Calculated properties

1. Ba2YWO6 [Fm-3m, cubic]: r²SCAN volume 14.8 Å³/atom
2. chalcopyrite ZnGeAs2: HSE06 computed band gap 0.87 eV; vs measured: band gap 1.15 eV
3. CeIr2Ge2 [P4/nmm, tetragonal]: LDA density 12.77 g/cm³, states at Fermi level 0.98 per eV per atom
4. Cu2AlBSe4 [I-4, tetragonal]: r²SCAN density 5.20 g/cm³, energy above competing phases 34 meV/atom, cohesive energy 3.92 eV/atom
5. Mn2PN3 [P31, trigonal]: r2SCAN+rVV10 largest atomic moment 3.66 μB, magnetisation 0.00 T
6. Li2SrPbO4 [I-42m, tetragonal]: r²SCAN formation energy -1.95 eV/atom
7. Fr2Ta3O5Cl7 [Amm2], no spin: rev-vdW-DF2 computed least direct gap 2.71 eV
8. Cu3Au-type Ni3In: r²SCAN volume 12.7 Å³/atom